## AlSc$_{2}$Ga$_{3}$N$_{6}$ (P3m1), +1% uniaxial deformation along [0001]
PBEsol results
atomic volume: 10 Å^3/atom

## TiMoCo$_{2}$Si$_{2}$ (Pmc2$_{1}$), at 8 gigapascals
PET-OMat-S+D3(BJ) (machine-learned potential) results
atomic volume: 12 Å^3/atom

## Sr$_{3}$Ni$_{2}$O$_{5}$ (Immm), (100) in-plane biaxial strain of -1.2%
PET-OMat-S (machine-learned potential) results
atomic volume: 14 Å^3/atom

## CdInGaO$_{4}$ (Imma)
PBE results
atomic volume: 13 Å^3/atom

## D022 NbAl$_{3}$
LDA results
atomic volume: 15 Å^3/atom

## PtNi2 (Cmcm)
LDA results
atomic volume: 12 Å^3/atom

## Cs2IBr (Fm-3m), +1.6% biaxial strain in the (001) plane
LDA results
atomic volume: 40 Å^3/atom

## LiAgS$_{2}$ (Pnnm), -0.75% uniaxial deformation along [001]
PET-OMAD-S (machine-learned potential) results
atomic volume: 18 Å^3/atom

## C-type La$_{2}$O$_{3}$
SevenNet-l3i5+D3(BJ) (machine-learned potential) results
atomic volume: 18 Å^3/atom
experiment: volume = 18.62 Å³/atom (diffraction)

## HfW$_{2}$TiSi$_{4}$ (Pm)
SevenNet-0 (machine-learned potential) results
atomic volume: 15 Å^3/atom

## Na$_{2}$AuClBr$_{2}$ (P3m1)
PBEsol results
atomic volume: 24 Å^3/atom

## Pb$_{2}$SSe (P4/nmm)
PBEsol results
atomic volume: 27 Å^3/atom